First-principles data

Task: estimate the PET-OMat-S (machine-learned potential) result for CrB-type NbB.
Answer: ΔH_f -0.76 eV atom⁻¹

Q: What does r²SCAN give for Cu substituting for Ni in Y2NiZn (Fm-3m) (25% Cu)?
A: The unit-cell edge length a is 6.952 Å, the mean distance between the dopant and its 8 nearest neighbours is 3.030 Å and the per-atom volume change ΔV/V_0 is 1.066 %.

Q: What does HSE give for Mg replacing Sr (6-fold site) in Sr₃SiO₅ (P4/ncc) (1 in 12)?
A: The computed maximum bandgap in the neighbourhood of the Fermi energy is 5.041 eV and the computed electronic gap between occupied and empty levels is 5.041 eV.

Q: What does HSE give for a neutral V vacancy (next to 8 V) in V3Mo (Fm-3m) (32-atom cell)?
A: The density of states N(E) averaged over approximately E_F ± 0.4 eV is 1.009 states/eV per atom.

Q: What does r²SCAN+SOC give for YbIn₃ (Pm3̄m)?
A: The average volume per atom is 24.3 Å³ per atom.
Measurements on YbIn3 (Pm-3m) find a volume of 24.60 Å³/atom (diffraction).

Task: estimate the r²SCAN+rVV10 result for the (11-20) surface of BaScIrO6 (P312) (10.6 Å film).
Answer: magnetic moment 0.11 μB/atom

Q: What does r²SCAN give for MgAs₃P (Pc)?
A: The harmonic mean of the directional hole effective masses is 0.309 m₀, the optical transition energy (median) is 4.069 eV and the mixing energy relative to MgP₄ and MgAs₄ in the P21/c structure is 22.32 meV atom⁻¹.

Q: What does PBEsol+DMFT give for Fe replacing Al (next to 9 Al and 3 Mn) in Mn₅Al₈ (R3m) (1 in 16)?
A: The max. long-lived d moment (PM state) is 0.842 μB and the maximum equal-time d-shell moment is 2.107 μB.